First-principles data

MACE-MPA-0 (machine-learned potential) predicts that PdCuTi4 (P4/mmm, #123) (remark: without LO-TO splitting) has a top optical phonon of 241 cm⁻¹.
DFT (r2SCAN) gives SnZnO2 (P4mm, #99) (remark: doubtful: it includes the strain energy of another functional's geometry) an energy of formation of -1.24 eV per atom.
SevenNet-l3i5 (machine-learned potential) gives Ru2IrAg (C2/m, #12) a shear modulus (Hill average) of 46.03 GPa, a Young's modulus (Hill average) of 129.1 GPa, a Poisson's ratio (Hill average) of 0.402, a longitudinal speed of sound in a polycrystal of 4.486 km/s, a transverse speed of sound in a polycrystal of 1.816 km/s and an elastic Debye temperature of 248.6 K.
Tersoff (force field) predicts that wurtzite beryllium oxide (+3.6% isotropic strain within the (0001) plane) has a volume of 7.9 Å³ per atom. Experiment gives unstrained BeO (P63mc) a volume of 6.90 Å³/atom (diffraction).
DFT (LDA) predicts that α-SnCN2H5I3 (Amm2, #38) (ε_[010] = -1.5%, uniaxial) has a theoretical smallest direct gap of 0.292 eV.
DFT (LDA) predicts that CaF2-type cobalt disilicide has a density of states within about 0.2 eV of the Fermi level of 0.333 states/eV per atom and a mean Fermi velocity of 7.623 10⁵ m/s.
PBE0 predicts that Sc3InAl2N6 (C2) (-1% uniaxial strain along [001]) has a theoretical smallest direct gap of 3.674 eV.
DFT (LDA) gives a two-dimensional crystal of TiSeTe (uniaxial Δa/a0 = -1%, with a the shortest lattice vector) a density of states within about 0.2 eV of the Fermi level of 0.459 states/eV per atom, an energy relative to the unstrained cell of 0.589 meV/atom and a uniaxial stress, positive in tension of -0.518 N/m.
HSE06@PBE gives In4YAl3N8 (Cm) a theoretical smallest direct gap of 1.855 eV.
WC gives tetragonal zirconium oxysulfide (P4/nmm, #129) a volume of 13.6 Å³ per atom. Experimentally, ZrOS (P213) has a volume of 15.40 Å³/atom (diffraction).
DFT (PBE) gives CdMgSSe (P3m1, #156) a hole mass (harmonic mean over directions) of 0.444 m_e.
DFT (PBE) predicts that Nb2InC MAX phase (P63/mmc) (remark: doubtful: it includes the strain energy of another functional's geometry) has an energy of formation of -0.44 eV per atom.
MACE-MPA-0 (machine-learned potential) gives PZO (PbZrO3) (P4mm, #99) (-0.75% isotropic strain within the (001) plane) an energy relative to the unstrained cell of 0.834 meV/atom and a mean in-plane stress, positive in tension of -1.127 GPa.
DFT (PBEsol) predicts that LaYNi2O6 (P4/mmm, #123) (remark: doubtful: it includes the strain energy of another functional's geometry) has an energy of formation of -2.27 eV per atom.
TPSS predicts that MnFe2Pd2Ni7 (Pmm2, #25) (ε_[010] = +0.8%, uniaxial) has a theoretical band gap of 0.00 eV.
DFT (PBEsol) predicts that KCu4Se3 (P4/mmm, #123) has an energy of formation of -0.36 eV per atom.
DFT (LDA) gives TaRuN2 (P3m1, #156) (cell parameters taken from TaNbN2) a density of states within about 0.2 eV of the Fermi level of 0.608 states/eV per atom and a mean Fermi velocity of 3.085 10⁵ m/s.
SCAN predicts that Cs2Pb2Br3I3 (Pmmm, #47) has a theoretical smallest direct gap of 1.643 eV. When Cs2Pb2Br3I3 (alloy, Pnma) is measured, the band gap is 2.17 eV (film, 295 K, optical absorption).
DFT (PBEsol) predicts that FeCoB (Ima2) (+3% biaxial strain in the (001) plane, other dimensions held) has a density of states within about 0.2 eV of the Fermi level of 0.712 states/eV per atom, a spin polarisation near the Fermi level of -24.82 %, a largest spin moment on one atom of 2.095 μB, an energy relative to the unstrained cell of 27.71 meV/atom and a mean in-plane stress, positive in tension of 16.30 GPa.
PET-MAD-S 1.6 (machine-learned potential) predicts that SnGeSi12 (R3m, #160) (+0.75% isotropic strain within the (0001) plane) has an energy relative to the unstrained cell of 1.409 meV/atom and a mean in-plane stress, positive in tension of 1.367 GPa.
HSE06@PBE gives PbSrSn2O6 (P4/mmm, #123) a theoretical smallest direct gap of 3.639 eV.
DFT (PBEsol) gives silver bismuth sulfide (AgBiS2) (P4/mmm, #123) a density of 7.380 g/cm³, a mean distance to the nearest neighbour of 2.737 Å, a lattice constant a of 3.957 Å, a lattice constant c of 5.474 Å and a shortest distance from Bi to another atom of 2.737 Å. Experimentally, AgBiS2 (matildite, P-3m1) has a density of 6.9 g/cm³ (specific gravity of mineral).
PBE+D3(BJ) predicts that WPtTe4 (Cm, #8) (under 3 GPa pressure) has a volume of 23.9 Å³ per atom.
DFT (PBE) gives Al2SnWO8 (Cm) (remark: doubtful) a hole mass (harmonic mean over directions) of 5.686 m_e.
PET-OMAD-S (machine-learned potential) gives Sn3CGe2 (I-4m2, #119) a lowest optical phonon at the zone centre (negative if imaginary) of 44.67 cm⁻¹.
DFT (PBE) gives hexagonal sodium antimonide a theoretical smallest direct gap of 0.474 eV. In the lab, it shows a band gap of 1.1 eV (hexagonal, Na3As type, n-type).
DFT (PBE) predicts that Na2PtH4 (I4/mmm) (+1.5% biaxial strain in the (100) plane) (remark: doubtful) has a hole mass (harmonic mean over directions) of 2.242 m_e.
CHGNet 0.3.0 (machine-learned potential) gives δ′-LiAl3 (ε_[111] = +0.75%, uniaxial) a volume of 16.4 Å³ per atom.
GW (G0W0@PBE) gives hexagonal yttria (P-3m1, #164) (under 2.5 GPa pressure) a theoretical band gap of 5.81 eV. In the lab, Y2O3 (bixbyite, Ia-3) at ambient pressure shows a band gap of 5.5 eV.
rev-vdW-DF2 predicts that Nb2WMoS8 (Pmm2, #25) (+2% isotropic strain within the (010) plane) has a density of states within about 0.4 eV of the Fermi level of 0.403 states/eV per atom, an energy relative to the unstrained cell of 11.38 meV/atom and a mean in-plane stress, positive in tension of 4.892 GPa.
HSE06@PBE predicts that Mg3In2GeO8 (Cm) (on the lattice of Cd3In2GeO8) has a theoretical band gap of 2.69 eV.
PBE+D3(BJ) gives PNbS4 (Cm) a mean electron mass of 0.24 electron masses.